First-principles data

compound	symmetry	system	expt.	method	remark	result
orthorhombic ordered Sn₀.₅Ge₀.₅Se	Pmc2₁	-	-	HSE06@PBE	-	calculated bandgap energy 0.99 eV
monoclinic Ti₂N₂O	Cc	-3.6% (001) biaxial strain	-	DFT (PBE)	-	strain energy 40.57 meV per atom; mean in-plane stress σ_∥ (positive = tensile) -17.34 GPa
orthorhombic HfV₃O₈	Immm	-	-	SevenNet-l3i5 (machine-learned potential)	-	lowest ω_opt(Γ) (< 0 if imaginary) 81.87 cm-1
orthorhombic MoPt₂Si₃	Pmc2₁	-	-	DFT (PBEsol)	-	ΔE_f -0.70 eV atom⁻¹
hexagonal Sc₂AlAs₃	P-6m2	-	-	DFT (PBEsol)	-	D_calc 4.787 g/cm³; average nearest-neighbor distance 2.694 Å; unit-cell edge length a 3.784 Å; length of lattice vector c 9.556 Å; average distance from the Sc site to its 6 nearest neighbors 2.719 Å
ScInSb₂S₆	-	free-standing 2D crystal	-	DFT (PBEsol)	doubtful	E_vac − E_CBM 4.86 eV
cubic RuNiSi	F-43m	-	-	DFT (PBEsol)	-	elastic constant C11 220.7 GPa; elastic constant C12 208.5 GPa; elastic constant C44 -2.93 GPa
alpha-CdSO₄	-	-	volume 12.12 Å³/atom (diffraction)	DFT (PBE)	-	average volume per atom 13.1 A^3/atom
cubic Ba₂CaIrO₆	Fm-3m	-	-	DFT (PBEsol)	not the ground state; doubtful	density of electronic states g(E) within roughly 0.2 eV on either side of the Fermi level 0.388 states/eV per atom; electron spin polarization in an energy window around E_F 24.29 %
La3YAl4O12	Im-3m	at 12 GPa	-	DFT (PBEsol)	-	average volume per atom 10.0 A^3/atom
CuSe	-	free-standing 2D crystal, same cell size and shape as FeSe	-	DFT (PBE)	-	density of electronic states g(E) within roughly 0.2 eV on either side of the Fermi level 0.626 states/eV per atom
bulk Janus 3R-MoSSe	-	-2% [11-20] uniaxial strain	-	rev-vdW-DF2	doubtful	electron effective mass 0.61 m_0